Zr2TiGaC2 (P63/mmc) by r²SCAN → cell volume per atom 14.7 Å^3/atom
cubic Hf3N4 (I-43d) by r²SCAN → cell volume per atom 10.8 Å^3/atom; vs expt.: volume 10.75 Å³/atom (diffraction)
ErNi₂B (P6₂22, no. 180) by r²SCAN → cell volume per atom 13.0 Å^3/atom
Ag₁₆Mg₇ZnGe₈O₃₂ (I4̄, no. 82) by r²SCAN → cell volume per atom 13.7 Å^3/atom
CrZn₁₅Ge₁₆P₃₂ (I4̄, no. 82) by r²SCAN → cell volume per atom 19.9 Å^3/atom
Ta4Fe3 (P6/mmm) by r²SCAN+rVV10 → cell volume per atom 14.8 Å^3/atom
OsGa₃ (P4₂/mnm, no. 136) by r²SCAN → cell volume per atom 17.8 Å^3/atom
Cr₃GaC₂ (P6₃/mmc, no. 194) by r²SCAN → cell volume per atom 10.9 Å^3/atom